Computed values

Ir$_2$FeAl (Fm$\bar{3}$m) was studied in DFT (r2SCAN), where its calculated VBM–CBM gap equals 0.00 eV.

Within hybrid DFT (HSE06), Ag2VO2(PO4) (C2/m) is found to have a calculated VBM–CBM gap of 3.27 eV.

Within DFT (r2SCAN), CeMgPN (R-3m) is found to have a calculated VBM–CBM gap of 1.02 eV.

MgZrFeSn (F$\bar{4}$3m) was studied in hybrid DFT (HSE06), where its calculated VBM–CBM gap equals 0.00 eV.

Within hybrid DFT (HSE06), AgSnF6 (P-1) is found to have a calculated VBM–CBM gap of 2.89 eV.

TlCdCl3 (Pm-3m) was studied in hybrid DFT (HSE06), where its calculated VBM–CBM gap equals 3.31 eV.

Within HSEsol, CaMg$_3$Se$_4$ (Pm) is found to have a calculated VBM–CBM gap of 3.39 eV.

Within hybrid DFT (HSE06), Ba$_3$Tb$_2$O$_5$I$_2$ (I4/mmm) (remark: 4f levels left out) is found to have a calculated VBM–CBM gap of 4.83 eV.

Within hybrid DFT (HSE06), KCuTe$_2$ (Cccm) is found to have a calculated VBM–CBM gap of 0.16 eV.

Within hybrid DFT (HSE06), Zr$_2$TiS$_6$ (P$\bar{3}$1m) is found to have a calculated VBM–CBM gap of 1.34 eV.

Heusler LuPd$_2$Sn was studied in DFT (r2SCAN), where its calculated VBM–CBM gap equals 0.00 eV. Experiment gives it a band gap of 0 eV (a metal, no gap).

Hg2CoTaO6 (R-3) was studied in hybrid DFT (HSE06), where its calculated VBM–CBM gap equals 2.74 eV.

Within DFT (r2SCAN), PdHg (Pm$\bar{3}$m) is found to have a calculated VBM–CBM gap of 0.00 eV.

Ba$_2$UO$_2$(PO$_4$)$_2$ (C2/m) was studied in DFT (r2SCAN), where its calculated VBM–CBM gap equals 2.52 eV.

SrHg$_3$F$_8$ (Pm$\bar{3}$m) was studied in PBE0, where its calculated VBM–CBM gap equals 4.37 eV.

Within DFT (r2SCAN), ErPt$_2$In (P6$_3$/mmc) (remark: 4f levels left out) is found to have a calculated VBM–CBM gap of 0.00 eV.

Within r2SCANh, CoF$_3$ (C2/c) is found to have a calculated VBM–CBM gap of 2.90 eV.

Within hybrid DFT (HSE06), KBaYWO$_6$ (F$\bar{4}$3m) is found to have a calculated VBM–CBM gap of 3.94 eV.

LaCo$_3$ (R$\bar{3}$m) was studied in DFT-PBE, where its calculated VBM–CBM gap equals 0.00 eV.

Within r2SCANh, tetragonal Ruddlesden-Popper Sr$_3$Hf$_2$O$_7$ is found to have a calculated VBM–CBM gap of 5.14 eV.

ZrCCl$_8$ (P$\bar{1}$) was studied in DFT (r2SCAN), where its calculated VBM–CBM gap equals 4.20 eV.

Within r2SCAN+U, Rb$_3$CoO$_3$(O$_2$) (P2$_1$/m) is found to have a calculated VBM–CBM gap of 0.66 eV.

Na3InCl6 (Cmcm) was studied in r2SCAN+rVV10, where its calculated VBM–CBM gap equals 4.12 eV.

Within DFT (r2SCAN), NaLuSn (Pnma) is found to have a calculated VBM–CBM gap of 0.77 eV.